## zinc-blende GaP (F$\bar{4}$3m, No. 216)
r2SCAN meta-GGA results
volume: 20.3 A^3/atom
observed: volume = 20.24 Å³/atom (diffraction)

## tetragonal AlHg$_{2}$CuSe$_{4}$ (I$\bar{4}$, No. 82)
r2SCAN+rVV10 results
volume: 24.8 A^3/atom

## trigonal Al$_{3}$Ni$_{2}$Si (P$\bar{3}$m1, No. 164)
r2SCAN meta-GGA results
volume: 15.8 A^3/atom

## Sc2ZrO (Cmmm)
r2SCAN meta-GGA results
volume: 17.6 A^3/atom

## rhombohedral Al$_{7}$Ag$_{2}$Ca$_{3}$ (R$\bar{3}$m, No. 166)
r2SCAN meta-GGA results
volume: 20.2 A^3/atom
observed: volume = 20.31 Å³/atom (diffraction)

## Li2ZnSnSe4 (I-4)
r2SCAN+rVV10 results
volume: 24.3 A^3/atom
observed: Li2ZnSnSe4 (Pc): volume = 24.45 Å³/atom (296 K, diffraction)

## orthorhombic In$_{3}$Pd (Cmcm, No. 63)
r2SCAN meta-GGA results
volume: 21.7 A^3/atom

## monoclinic Sc$_{3}$CsS$_{5}$ (C2/m, No. 12)
r2SCAN+rVV10 results
volume: 23.6 A^3/atom

## monoclinic Ir$_{2}$SnTeSe$_{2}$ (P2$_{1}$, No. 4)
r2SCAN+rVV10 results
volume: 20.3 A^3/atom

## trigonal ReTl$_{2}$O$_{5}$ (P321, No. 150)
r2SCAN meta-GGA results
volume: 20.5 A^3/atom

## bcc V
r2SCAN meta-GGA results
volume: 13.3 A^3/atom
observed: volume = 13.83 Å³/atom (diffraction)

## rhombohedral Bi$_{2}$C$_{3}$N$_{6}$ (R$\bar{3}$c, No. 167)
r2SCAN meta-GGA results
volume: 18.0 A^3/atom

## orthorhombic GaHf$_{3}$N (Cmcm, No. 63)
r2SCAN meta-GGA results
volume: 16.3 A^3/atom

## cubic NiCoMnGe (F$\bar{4}$3m, No. 216)
r2SCAN meta-GGA results
volume: 12.1 A^3/atom

## monoclinic SrBa$_{3}$Ge$_{2}$ (P2$_{1}$/m, No. 11)
r2SCAN meta-GGA results
volume: 37.7 A^3/atom

## rhombohedral SrO (R3m, No. 160)
r2SCAN meta-GGA results
volume: 17.2 A^3/atom
observed: SrO (Fm-3m): volume = 14.99 Å³/atom (diffraction)